DFT results

HfSeH$_{2}$ in #166, -3% biaxial strain in the (0001) plane / r2SCAN+D3(BJ) (remark: without LO-TO splitting) / highest zone-center phonon 1510 cm⁻¹
IrAlLi$_{2}$O$_{4}$ in #10 / PET-OMat-S (machine-learned potential) (remark: without LO-TO splitting) / highest zone-center phonon 598 cm⁻¹
PbSi5 in Imm2 / PET-OMAD-S (machine-learned potential) (remark: without LO-TO splitting) / highest zone-center phonon 484 cm⁻¹
CuAu I, -1.6% uniaxial strain along [001] / hybrid DFT (HSE06) (remark: without LO-TO splitting) / highest zone-center phonon 188 cm⁻¹
pyrite-type germania / DFT (PBEsol) (remark: without LO-TO splitting) / highest zone-center phonon 685 cm⁻¹; vs experiment: GeO2 (rutile-type, P42/mnm): highest zone-centre phonon = 873 cm⁻¹ (300 K, micro-Raman spectroscopy)
ZrPtSn in F-43m / DFT (PBEsol) (remark: without LO-TO splitting) / highest zone-center phonon 193 cm⁻¹
BiHfTi$_{2}$ in #123, on the lattice of Ti2TaBi / hybrid DFT (HSE06) (remark: without LO-TO splitting) / highest zone-center phonon 247 cm⁻¹
GaHg$_{2}$CuSe$_{4}$ in #82 / DFT (r2SCAN) (remark: without LO-TO splitting) / highest zone-center phonon 239 cm⁻¹
LaHS$_{2}$ in #11, -1% uniaxial strain along [100] / hybrid DFT (HSE06) (remark: without LO-TO splitting) / highest zone-center phonon 2707 cm⁻¹
SnZnMg$_{4}$ in #123 / DFT (PBEsol) (remark: without LO-TO splitting) / highest zone-center phonon 242 cm⁻¹
MoV$_{2}$Ti in #216 / PET-OMat-S (machine-learned potential) (remark: without LO-TO splitting) / highest zone-center phonon 258 cm⁻¹
yttrium lutetium vanadium selenide YLuV2Se8 in I-4, no. 82, ε_biax = +0.75% in the (001) plane / DFT (PBEsol) (remark: without LO-TO splitting) / highest zone-center phonon 337 cm⁻¹
InGa3P2Sb2 in C2 / DFT (r2SCAN) (remark: without LO-TO splitting) / highest zone-center phonon 350 cm⁻¹
LiGeNO in R3m / DFT (PBEsol) (remark: without LO-TO splitting) / highest zone-center phonon 779 cm⁻¹
molybdenum diphosphide (MoP$_{2}$) in #12 / HISS (remark: without LO-TO splitting) / highest zone-center phonon 531 cm⁻¹
AuNi$_{4}$ in #12, on the lattice of Pt4Au / DFT (PBEsol) (remark: without LO-TO splitting) / highest zone-center phonon 186 cm⁻¹
RuTa$_{3}$ in #123 / hybrid DFT (HSE06) (remark: without LO-TO splitting) / highest zone-center phonon 206 cm⁻¹
Zn$_{2}$AgSc in #216 / DFT (PBEsol) (remark: without LO-TO splitting) / highest zone-center phonon 241 cm⁻¹
Ga$_{4}$N$_{3}$Sb in #156, on the lattice of Ga4N3As / GFN1-xTB (tight binding) (remark: without LO-TO splitting) / highest zone-center phonon 475 cm⁻¹
ZnRu$_{3}$ in #187, +2% biaxial strain in the (10-10) plane, other dimensions held / PET-OMat-S (machine-learned potential) (remark: without LO-TO splitting) / highest zone-center phonon 262 cm⁻¹
In$_{8}$NP$_{7}$ in #115 / DFT (r2SCAN) (remark: without LO-TO splitting) / highest zone-center phonon 452 cm⁻¹
3R-CuScO$_{2}$, -1.2% uniaxial strain along [0001] / DFT (PBEsol) (remark: without LO-TO splitting) / highest zone-center phonon 708 cm⁻¹
NaMg2Cd2P3 in R-3m / MACE-MPA-0 (machine-learned potential) (remark: without LO-TO splitting) / highest zone-center phonon 339 cm⁻¹
Cs2LiAlCl6 in P-3m1 / PET-OMat-S (machine-learned potential) (remark: without LO-TO splitting) / highest zone-center phonon 396 cm⁻¹
Hf$_{2}$Na$_{2}$O$_{5}$ in #12 / DFT (PBEsol) (remark: without LO-TO splitting) / highest zone-center phonon 805 cm⁻¹
HfPdNiCu in Pmmm / DFT (PBEsol) (remark: without LO-TO splitting) / highest zone-center phonon 231 cm⁻¹
cesium tribromide (CsBr$_{3}$) in #166 / DFT (r2SCAN) (remark: without LO-TO splitting) / highest zone-center phonon 169 cm⁻¹
Mg$_{4}$KSb$_{3}$ in #123, at 2 GPa / HISS+SOC (remark: without LO-TO splitting) / highest zone-center phonon 295 cm⁻¹
Al$_{3}$Fe$_{2}$Ca in #123 / MACE-MPA-0 (machine-learned potential) (remark: without LO-TO splitting) / highest zone-center phonon 278 cm⁻¹
hcp gold in #194, +1% uniaxial strain along [11-20] / DFT (PBEsol) (remark: without LO-TO splitting) / highest zone-center phonon 146 cm⁻¹
GaTlLi$_{2}$Te$_{4}$ in #82, +2% uniaxial strain along [001] / DFT (PBEsol) (remark: without LO-TO splitting) / highest zone-center phonon 345 cm⁻¹
SnCu$_{4}$Pd in #216 / PET-OMAD-S (machine-learned potential) (remark: without LO-TO splitting) / highest zone-center phonon 337 cm⁻¹